Calculated properties

LDA gives BiInY₆O₂ (#225) a mean atomic volume of 20.7 Å3/atom. GGA-PBEsol predicts that Pd2In (Fd-3m) has a mean atomic volume of 17.2 Å3/atom. r²SCAN predicts that RhMo₂Nb₂Ta (#107) has a mean atomic volume of 16.5 Å3/atom. GGA-PBEsol gives cesium hydrosulfide (#11) a mean atomic volume of 29.5 Å3/atom. BEEF-vdW predicts that Mg2RhAl3 (R-3m) has a mean atomic volume of 17.0 Å3/atom. MS0 gives rhombohedral potassium niobate (#160) (+2.4% biaxial strain in the (11-20) plane) a mean atomic volume of 13.7 Å3/atom. In experiments on unstrained KNbO3 (P4mm), the volume is 12.98 Å³/atom (diffraction). PET-OMat-S (machine-learned potential) predicts that ordered EuFe₂As₀.₅P₁.₅ (#38) has a mean atomic volume of 15.8 Å3/atom. Stillinger-Weber (force field) gives ordered Hg₀.₂Zn₀.₈Te₀.₆S₀.₄ (#1) a mean atomic volume of 25.8 Å3/atom. HSE06+D3 predicts that Br₃F (#36) has a mean atomic volume of 31.4 Å3/atom. MACE-MPA-0 (machine-learned potential) gives Li2PbGeTe3Se (Cm) a mean atomic volume of 30.2 Å3/atom. r2SCAN+SOC gives PdHf (#129) a mean atomic volume of 18.1 Å3/atom. GGA-PBEsol predicts that SrGeN₂O₈ (#12) has a mean atomic volume of 10.7 Å3/atom. GGA-PBEsol predicts that ordered Sc₀.₅Al₀.₅N (#115) (at 8 GPa) has a mean atomic volume of 11.8 Å3/atom. PET-OMat-S (machine-learned potential) predicts that NiIrCaSi₂ (#119) has a mean atomic volume of 16.1 Å3/atom. r²SCAN predicts that Al₂YSc₂N₅ (#166) has a mean atomic volume of 10.8 Å3/atom. MS-B86bl predicts that AlAg₅ (#123) has a mean atomic volume of 16.8 Å3/atom. HSE gives Rh3PtAl4 (Pmmm) a mean atomic volume of 13.4 Å3/atom. GGA-PBEsol predicts that CdZnCuMgSe₄ (#82) (at 2 GPa) has a mean atomic volume of 23.2 Å3/atom. r²SCAN gives Cu2Au2Ag (C2/c) a mean atomic volume of 15.2 Å3/atom. LDA gives Ac2NOCl (I-4m2) a mean atomic volume of 22.2 Å3/atom. HISS predicts that GaCu₂Ba (#12) has a mean atomic volume of 23.1 Å3/atom. rVV10 gives 4Ha-tantalum diselenide (-3% biaxial strain in the (0001) plane) a mean atomic volume of 21.7 Å3/atom. In experiments on unstrained TaSe2 (P63/mmc), the volume is 21.67 Å³/atom (diffraction). r²SCAN gives ZnCd₂BeS₄ (#160) (-2.4% uniaxial strain along [11-20]) a mean atomic volume of 20.8 Å3/atom. HSE gives Ba2N2F (C2/c) (-2% biaxial strain in the (001) plane) a mean atomic volume of 19.6 Å3/atom.